* Sr$_2$AuZn$_4$Sn$_3$ [P$\bar{4}$m2], neutral V$_{Sr}$, calculated in a cell of 30 atoms: r2SCAN+SOC electronic density of states near the Fermi level (within about 0.4 eV) 0.334 states/eV per atom
* Ti4AlSiC2 [P-6m2], neutral Ti vacancy (site 1 of 2), 32-atom cell: r2SCAN electronic density of states near the Fermi level (within about 0.4 eV) 0.406 states/eV per atom
* Zr$_2$Ti$_2$CrN$_5$ [I4mm], neutral V$_{Zr}$ (site 2 of 2), calculated in a cell of 50 atoms: r2SCAN+rVV10 (remark: not the ground state) electronic density of states near the Fermi level (within about 0.4 eV) 0.303 states/eV per atom, electron spin polarization in an energy window around E$_F$ 3.09 %, largest single-site spin moment (m$_{max}$) 2.613 Bohr magnetons
* RuO$_2$ [Pa$\bar{3}$], Sb$_{Ru}$, sublattice concentration 1/8: SOGGA electronic density of states near the Fermi level (within about 0.4 eV) 0.582 states/eV per atom
* GdV$_2$O$_4$ [I4$_1$/amd], La$_{Gd}$, sublattice concentration 1/4: PBEsol (remark: not the ground state) electronic density of states near the Fermi level (within about 0.4 eV) 0.579 states/eV per atom, electron spin polarization in an energy window around E$_F$ 15.00 %, total magnetization of the cell 36.71 Bohr magnetons, largest single-site spin moment (m$_{max}$) 6.804 Bohr magnetons
* Ta$_5$VCN$_5$ [P3m1], Sn$_{V}$, sublattice concentration 1/4: r2SCAN electronic density of states near the Fermi level (within about 0.4 eV) 0.327 states/eV per atom
* FeIr$_4$ [C2/m]: HSE06 electronic density of states near the Fermi level (within about 0.4 eV) 0.532 states/eV per atom, largest single-site spin moment (m$_{max}$) 3.612 Bohr magnetons
* Fe$_2$Al$_3$Si [Fd$\bar{3}$m], Sn$_{Fe}$, sublattice concentration 1/8: HSEsol electronic density of states near the Fermi level (within about 0.4 eV) 0.271 states/eV per atom
* LiMgRh$_2$Zn$_2$ [P1]: LDA electronic density of states near the Fermi level (within about 0.4 eV) 0.398 states/eV per atom
* Na$_2$AgPbCl$_6$ [R3], F$_{Cl}$ (site 2 of 2), sublattice concentration 1/24: r2SCAN (remark: doubtful: the cells may differ in a second way, such as a distortion that only some of them made, so their differences needn't come from the stated change) electronic density of states near the Fermi level (within about 0.4 eV) 0.254 states/eV per atom
* YPdZnGe2 [I-4m2], neutral Ge-on-Pd antisite, 25-atom cell: HSE06 electronic density of states near the Fermi level (within about 0.4 eV) 0.278 states/eV per atom
* Mg$_3$Au [P6$_3$cm], In$_{Au}$, sublattice concentration 1/6: r2SCAN+SOC electronic density of states near the Fermi level (within about 0.4 eV) 0.265 states/eV per atom
* Eu$_2$ZnIn$_3$ [Cm]: PBEsol electronic density of states near the Fermi level (within about 0.4 eV) 2.374 states/eV per atom, electron spin polarization in an energy window around E$_F$ 84.40 %, largest single-site spin moment (m$_{max}$) 6.835 Bohr magnetons, EuIn$_2$–EuZn$_2$ mixing energy (Imma endmembers as reference) -16.72 meV per atom
* MnCoNi$_6$ [C2/m], neutral O$_{i}$, calculated in a cell of 32 atoms: optB88-vdW electronic density of states near the Fermi level (within about 0.4 eV) 1.325 states/eV per atom, electron spin polarization in an energy window around E$_F$ -36.30 %, total magnetization of the cell 32.51 Bohr magnetons, largest single-site spin moment (m$_{max}$) 3.003 Bohr magnetons
* VMoN$_2$ [P$\bar{6}$m2], Ta$_{V}$, sublattice concentration 1/9: r2SCAN electronic density of states near the Fermi level (within about 0.4 eV) 0.451 states/eV per atom
* Ti$_2$W$_2$C$_3$ [R3m]: PBEsol electronic density of states near the Fermi level (within about 0.4 eV) 0.442 states/eV per atom
* Cr$_4$AgZnTe$_2$Se$_6$ [R3m]: PBEsol electronic density of states near the Fermi level (within about 0.4 eV) 0.303 states/eV per atom, electron spin polarization in an energy window around E$_F$ 64.72 %, largest single-site spin moment (m$_{max}$) 2.930 Bohr magnetons, Cr$_4$AgZnTe$_8$–Cr$_4$AgZnSe$_8$ mixing energy (F$\bar{4}$3m endmembers as reference) 15.34 meV per atom
* Ta$_3$In [Pm$\bar{3}$n], Cd$_{In}$, sublattice concentration 1/8: PBEsol electronic density of states near the Fermi level (within about 0.4 eV) 1.224 states/eV per atom
* Sr$_3$Au$_3$Al$_2$ [P2$_1$/m], Cu$_{Au}$ (8-fold site), sublattice concentration 1/12: r2SCAN+SOC electronic density of states near the Fermi level (within about 0.4 eV) 0.553 states/eV per atom
* Y$_3$Ni$_8$Ga [Cm]: HISS electronic density of states near the Fermi level (within about 0.4 eV) 0.478 states/eV per atom
* Mg$_6$CoSn$_2$ [P$\bar{6}$2m]: HSE03 electronic density of states near the Fermi level (within about 0.4 eV) 0.310 states/eV per atom
* AlB$_2$N$_2$P [P3m1], C$_{P}$ (3-fold site), C doping level: 12.5%: TASK (remark: doubtful: the k-mesh, or the interpolation on it, may be too coarse) electronic density of states near the Fermi level (within about 0.4 eV) 0.075 states/eV per atom
* Mg$_8$Au$_3$Bi$_2$ [Cmmm]: mBEEF electronic density of states near the Fermi level (within about 0.4 eV) 0.274 states/eV per atom
* MgPd$_7$As$_2$Te$_2$ [I4/mmm], Si$_{As}$, sublattice concentration 1/4: HSE06 electronic density of states near the Fermi level (within about 0.4 eV) 0.330 states/eV per atom
* CaCu$_2$Ga$_3$ [P6/mmm], Au$_{Cu}$, sublattice concentration 1/12: PBEsol electronic density of states near the Fermi level (within about 0.4 eV) 0.259 states/eV per atom
* GaSbSe$_2$Te [P3m1]: rev-vdW-DF2 electronic density of states near the Fermi level (within about 0.4 eV) 0.196 states/eV per atom
* SnSi$_6$CGe$_6$ [Cm], As$_{Ge}$ (site 6 of 6), sublattice concentration 1/18: LDA electronic density of states near the Fermi level (within about 0.4 eV) 0.079 states/eV per atom
* Pd$_7$SnSb$_2$ [Fmmm]: PBEsol electronic density of states near the Fermi level (within about 0.4 eV) 0.341 states/eV per atom
* Mn$_2$AlB$_2$ MAB phase: MS-B86bl electronic density of states near the Fermi level (within about 0.4 eV) 0.431 states/eV per atom, electron spin polarization in an energy window around E$_F$ -1.06 %, largest single-site spin moment (m$_{max}$) 0.210 Bohr magnetons [expt.: ordered moment 0.71 μB (for Mn, 1.6 K, neutron powder diffraction)]
* CrFe2AlB4 [Pmmm]: PBEsol electronic density of states near the Fermi level (within about 0.4 eV) 0.494 states/eV per atom, electron spin polarization in an energy window around E$_F$ -9.48 %, largest single-site spin moment (m$_{max}$) 1.153 Bohr magnetons
* WB$_4$ [P6$_3$/mmc]: r2SCAN electronic density of states near the Fermi level (within about 0.4 eV) 0.099 states/eV per atom
* NbPt$_{12}$Al$_3$ [P4/mmm]: optB88-vdW electronic density of states near the Fermi level (within about 0.4 eV) 0.461 states/eV per atom